{"compound": "chalcopyrite AgGaS2", "space_group": "I-42d", "method": "RS-DDH", "computed band gap [eV]": 2.18, "experimental value": "band gap = 2.56 eV"}
{"compound": "Pt2Pd3Cu", "space_group": "P4/mmm", "system": "-0.8% uniaxial strain along [100]", "method": "DFT-HSE06", "computed band gap [eV]": 0.00}
{"compound": "rutile-type ZrO2", "method": "N12", "computed band gap [eV]": 3.70, "experimental value": "ZrO2 (P21/c): band gap = 5.5 eV"}
{"compound": "Mg2SnF6", "space_group": "P-62m, no. 189", "system": "+1% uniaxial strain along [0001], other dimensions held", "method": "PBE0@PBE", "computed band gap [eV]": 5.98}
{"compound": "HfPb4Ba2O8", "space_group": "I4/mmm, no. 139", "method": "N12-SX", "computed band gap [eV]": 1.89}
{"compound": "HgSr2AsSb", "space_group": "Cmc2_1, no. 36", "system": "+1% biaxial strain in the (001) plane", "method": "evGW0@r2SCAN", "computed band gap [eV]": 0.32}
{"compound": "NiRbCsBr5", "space_group": "Imm2, no. 44", "method": "DFT-PBEsol", "computed band gap [eV]": 0.21}
{"compound": "RuRhNiAg", "space_group": "Cmm2", "method": "DFT-HSE06", "computed band gap [eV]": 0.00}
{"compound": "bcc Al", "system": "at 5 GPa", "method": "SCAN", "computed band gap [eV]": 0.00, "experimental value": "Al (phase not stated) at ambient pressure: band gap = 0 eV (a metal, no gap)"}
{"compound": "PdTe2Br6", "space_group": "P-1, no. 2", "system": "at 2 GPa", "method": "r2SCANh", "computed band gap [eV]": 1.33}
{"compound": "Ag5F4I", "space_group": "I4/m, no. 87", "method": "DFT-HSE06", "computed band gap [eV]": 1.54}
{"compound": "C2H5Cl", "space_group": "P21/c", "system": "at 1 GPa", "method": "r2SCAN+D3(BJ)", "computed band gap [eV]": 6.00}
{"compound": "Y2Fe2In", "space_group": "Cmmm", "system": "+1.6% biaxial strain in the (010) plane, other dimensions held", "method": "r2SCAN+rVV10", "computed band gap [eV]": 0.00}
{"compound": "Ni3CoTaZr", "space_group": "Cc, no. 9", "method": "DFT-r2SCAN", "computed band gap [eV]": 0.00}
{"compound": "C10H10F6ClN2P", "space_group": "C2/m, no. 12", "system": "+3% shear strain between [100] and [010]", "method": "HSE06+D3", "remark": "doubtful: the differences between the cells may be largely numerical noise or rounding", "computed band gap [eV]": 5.45}
{"compound": "Lu2NBi", "space_group": "P4/nmm, no. 129", "system": "at 2 GPa", "method": "DFT-HSE06", "computed band gap [eV]": 0.00}